With r²SCAN shifted to the HSE06 gap, we obtain for SrGeOS (space group Pbcm, No. 57) an onset of direct absorption at 1 per μm of 3.45 eV, a calculated onset above band gap of 0.40 eV, an onset of direct absorption at 10 per μm of 3.92 eV, a direct absorption at 589 nm of 0.00 per μm and an efficiency of an ideal solar cell 0.5 μm thick by direct absorption of 1.4 %.

Calculations on Ba$_{2}$AgGe$_{3}$ (space group Fddd, No. 70) with DFT (r2SCAN) yield an energy of formation of -0.62 eV per atom.

With DFT (r2SCAN), we obtain for Ta$_{3}$CuAl$_{2}$C (space group Fd$\bar{3}$m, No. 227) a field gradient Vzz (Ta) of -33.6 ×10²¹ V/m², a field gradient's asymmetry (Ta) of 0.01, a quadrupole coupling size (Ta) of 2575 MHz, a highest NQR line (Ta) of 552 MHz, a field gradient Vzz (Cu) of 1.93 ×10²¹ V/m² and a field gradient's asymmetry (Cu) of 0.00.

Calculations on La$_{2}$AgMnSe$_{5}$ (space group Cmcm, No. 63) with DFT (r2SCAN) yield a mean Bader charge (Ag) of 0.30 e, a mean Bader charge (La) of 1.85 e, a mean Bader charge (Mn) of 1.15 e and a mean Bader charge (Se) of -1.03 e.

Calculations on C$_{30}$H$_{16}$Cl$_{2}$CuN$_{4}$O$_{4}$ (space group P$\bar{1}$, No. 2) with r²SCAN+rVV10 shifted to the HSE06 gap yield a refractive index at 589 nm (at 44° from a) of 1.67, a refractive index at 589 nm (at 30° from c) of 2.16 and a refractive index at 589 nm (at 22° from b) of 2.52.

Calculations on Ca$_{2}$Rh$_{2}$ZnSn$_{3}$ (space group Cm, No. 8) with DFT (r2SCAN) yield a mean Bader basin volume (Ca) of 14.1 Å³, a mean Bader basin volume (Rh) of 23.4 Å³, a mean Bader basin volume (Zn) of 18.6 Å³ and a mean Bader basin volume (Sn) of 25.9 Å³.

Calculations on alpha-Li$_{5}$AlO$_{4}$ with DFT (r2SCAN) yield a volume of 9.1 Å³ per atom. Measurements on Li5AlO4 (Pmmn) find a volume of 9.36 Å³/atom (diffraction).

Calculations on Mg$_{2}$SbSe (space group R$\bar{3}$m, No. 166) with DFT (r2SCAN) yield a unscreened plasma energy of free electrons of 4.66 eV, a least unscreened plasma energy over polarisations of 0.57 eV, a lowest plasmon of 15.75 eV, an interband onset of 1.05 eV, a plasmonic quality −ε1/ε2 at 633 nm of 0.16 and a sunlight absorbed by an opaque piece of 53 %.

With DFT (r2SCAN), we obtain for Ni$_{3}$RhGe$_{4}$ (space group Pm, No. 6) a mean interband ε2 from 800 to 2500 nm of 26.

Calculations on Hf2TiAlN (space group P4/mmm) with DFT (r2SCAN) yield a volume of 15.9 Å³ per atom.

With r²SCAN+rVV10, we obtain for C$_{18}$H$_{6}$Ca$_{3}$O$_{12}$ (space group R$\bar{3}$, No. 148) a distance to the next valence band of 0.00 eV.

Calculations on Sr$_{2}$Pd$_{3}$Bi (space group R$\bar{3}$m, No. 166) with DFT (r2SCAN) yield a wavelength (dip in reflectance) of 700 nm and a reflectance (dip in reflectance) of 55 %.